First-principles data

formula & space group & case & expt. & functional & remark & result \\
\hline
Ta$_2$WIr intermetallic & Fm$\bar{3}$m & - & - & LDA+SOC & - & lowest zone-center optical phonon frequency (negative if imaginary) 136.9 cm^-1 \\
Na$_3$LiH$_4$Te$_4$ & P1 & - & - & r2SCAN & doubtful & electron band mass 0.45 m0 \\
lutetium scandium gold oxide LuScAu$_2$O$_6$ & P2/m & +3% biaxial strain in the (100) plane & - & mBEEF & - & calculated energy gap 0.3 eV \\
cesium hexachloroantimonate(V) & R$\bar{3}$ & -1.2% biaxial strain in the (0001) plane & - & mBEEF & - & energy relative to the unstrained structure 1.127 meV atom⁻¹; half-trace of the in-plane stress tensor (compression negative) -0.321 GPa \\
Ta$_2$VRh intermetallic & P4/mmm & - & - & HSE06 & - & DOS within ~0.2 eV of E$_F$ 0.651 states/eV per atom; mean Fermi velocity ⟨v$_F$⟩ 3.946 10⁵ m/s \\
palladium silver gold antimonide Pd$_6$AgAu$_3$Sb$_2$ & Cm & - & - & PBEsol & - & formation enthalpy -0.2 eV/atom \\
CdZn3Se4 & Pmm2 & - & - & MACE-MPA-0 (machine-learned potential) & - & average volume per atom 25 A^3/atom \\
RuNi & Pmmn & - & - & r2SCAN+SOC & - & average volume per atom 12 A^3/atom \\
KAgSnCl6 & P312 & - & - & r2SCAN & - & electron band mass 0.97 m0 \\
MgPdCuGa intermetallic & F$\bar{4}$3m & - & - & GAM & - & average volume per atom 15 A^3/atom \\
lithium lutetium scandium telluride Li$_3$LuSc$_2$Te$_6$ & P$\bar{3}$1m & - & - & r2SCAN & - & harmonic mean of the directional hole effective masses 0.301 m0; max. Γ phonon freq. (computed cell) 293.8 cm^-1; LiLuTe$_2$–LiScTe$_2$ mixing energy (P$\bar{3}$m1 endmembers as reference) 2.636 meV atom⁻¹ \\
Ta$_3$V$_2$CN$_4$ & P3m1 & - & - & SevenNet-l3i5 (machine-learned potential) & - & formation enthalpy -0.8 eV/atom \\
Sn$_3$Ge$_3$SeS$_3$Te$_2$ & Cm & - & - & PET-OMAD-S (machine-learned potential) & - & Voigt–Reuss–Hill shear modulus 18.14 GPa; polycrystalline Young's modulus (Hill) 47.00 GPa; max. Γ phonon freq. (computed cell) 219.2 cm^-1; Sn$_3$Ge$_3$Se$_4$Te$_2$–Sn$_3$Ge$_3$S$_4$Te$_2$ mixing energy (Cm endmembers as reference) -1.186 meV atom⁻¹; ν$_H$ 0.295; longitudinal sound velocity v$_l$ (polycrystalline) 3.320 km/s \\
PtAg intermetallic & Fddd & - & - & PET-MAD-S 1.6 (machine-learned potential) & - & average volume per atom 16 A^3/atom \\
WNb$_3$SSe$_7$ & P3m1 & - & - & LDA & - & DOS within ~0.4 eV of E$_F$ 0.587 states/eV per atom \\
GeSiCSn & R3m & - & - & HSE06 & - & lowest zone-center optical phonon frequency (negative if imaginary) 94.95 cm^-1 \\
ScTiAl$_4$ intermetallic & F$\bar{4}$3m & on the lattice of ScHfAl4 & - & PBEsol+DMFT & - & largest screened d-shell local moment in the paramagnetic phase 0.285 μB; maximum equal-time d-shell moment 1.685 μB; quasiparticle mass enhancement factor m*/m$_b$ 1.187 \\
magnesium lanthanum arsenide Mg$_2$LaAs$_2$ & P$\bar{3}$m1 & - & - & r2SCAN & without LO-TO splitting & highest optical phonon frequency at Γ 276 cm^-1 \\
zirconium molybdenum sulfide ZrMoS$_4$ & Pm & +1.5% biaxial strain in the (001) plane & - & r2SCAN+D3(BJ) & - & average volume per atom 20 A^3/atom \\
rubidium sodium gold arsenide RbNaAuAs & Ama2 & - & - & LDA & - & calculated energy gap 0.9 eV \\
barium mercury selenide BaHgSe$_2$ & Amm2 & -1% uniaxial strain along [100] & unstrained BaHgSe2 (Pmc21): band gap 1.56 eV (optical diffuse reflectance spectroscopy) & LDA & - & calculated energy gap 1.3 eV \\
Ca$_4$BiSe$_2$I & I4/mmm & on the lattice of Ca4BiTe2I & - & r2SCAN & - & calculated minimum direct band gap 1.698 eV \\
Lu2CS & P63/mmc & - & - & PET-MAD-S 1.6 (machine-learned potential) & - & elastic stiffness constant C$_{44}$ 93.69 GPa; ν$_H$ 0.173; longitudinal sound velocity v$_l$ (polycrystalline) 5.030 km/s; transverse wave speed c$_T$ in a polycrystalline solid 3.162 km/s; elastic Debye temperature θ$_D$ 400.2 K \\
Ba3AsCl3 & Pm-3m & - & - & N12 & - & harmonic mean of the directional hole effective masses 0.352 m0; Voigt–Reuss–Hill shear modulus 16.85 GPa; polycrystalline Young's modulus (Hill) 42.30 GPa; elastic stiffness constant C$_{11}$ 67.83 GPa; elastic stiffness constant C$_{12}$ 9.27 GPa \\
molybdenum rhodium carbide Mo$_2$RhC & P6$_3$/mmc & - & - & OFR2 & - & DOS within ~0.2 eV of E$_F$ 0.740 states/eV per atom \\
CoPdNi$_2$ intermetallic & R3m & +2.4% biaxial strain in the (0001) plane, other dimensions held & - & r2SCAN & without LO-TO splitting & highest optical phonon frequency at Γ 273 cm^-1 \\
Y3GaAlSb5 & R3m & - & - & HSE06 & - & calculated minimum direct band gap 0.790 eV; harmonic mean of the directional hole effective masses 0.186 m0 \\
magnesium lanthanum titanium oxide MgLa$_2$TiO$_6$ & C2/m & +2.4% uniaxial strain along [001], other dimensions held & - & r2SCAN & - & energy relative to the unstrained structure 7.058 meV atom⁻¹; uniaxial stress σ (positive in tension) 7.628 GPa \\
CaNi$_3$Al$_2$ intermetallic & P6/mmm & - & - & r2SCAN & - & formation enthalpy -0.5 eV/atom \\
In$_4$Sb$_3$P & Cm & +2% uniaxial strain along [001] & - & r2SCAN & - & energy relative to the unstrained structure 2.496 meV atom⁻¹; uniaxial stress σ (positive in tension) 1.265 GPa \\
barium thiosilicate & Ama2 & - & - & r2SCAN & - & lowest zone-center optical phonon frequency (negative if imaginary) 37.29 cm^-1 \\
mercury tin sulfide HgSnS$_2$ & P4/mmm & - & - & HSE06 & - & DOS within ~0.4 eV of E$_F$ 0.184 states/eV per atom \\